Simulation summary

At the r²SCAN level, O1 S1 Te2 U2 (P2_1/m, #11) (2 + 2 superlattice) (remark: doubtful: the cell isn't fully relaxed) shows a calculated energy gap of 0.00 eV. In experiments on MnSe (NaCl type, Fm-3m), the band gap is 2.5 eV. According to GGA-PBEsol, manganese selenide (MnSe) (P6_3/mmc, #194) (remark: not the ground state) has a calculated energy gap of 0.00 eV. At the r²SCAN level, PtGeSe (P213) shows a calculated energy gap of 0.80 eV. At the HSE level, C1 Ga2 Ge1 Ti4 (P-3m1, #164) (1 + 1 superlattice) shows a calculated energy gap of 0.00 eV. At the AM05 level, lanthanum tantalate (LaTaO4) (Cmc2_1, #36) shows a calculated energy gap of 3.41 eV. At the LDA level, Mo2CoNi (Pmm2) shows a calculated energy gap of 0.00 eV. In the lab, NbS2 (phase not stated) shows a band gap of 0 eV (a metal, no gap). At the r²SCAN+D3(BJ) level, niobium disulfide (NbS2) (P6_3mc, #186) shows a calculated energy gap of 0.00 eV. At the r²SCAN+rVV10 level, ordered PbHgS1.5Se0.5 (R3m, #160) shows a calculated energy gap of 0.63 eV. According to r²SCAN, ordered BaTa0.5Nb0.5O3 (Pmma, #51) (2 + 2 superlattice) has a calculated energy gap of 0.00 eV. At the HSE level, D019 Ti3Sn shows a calculated energy gap of 0.00 eV. According to HSE, AlTe (P63/mmc) has a calculated energy gap of 0.00 eV. In the lab, PbSe0.5S0.5 (alloy, Fm-3m) shows a band gap of 0.33 eV (300 K). At the HSE level, ordered PbSe0.5S0.5 (P-3m1, #164) (3 + 3 superlattice) shows a calculated energy gap of 0.80 eV.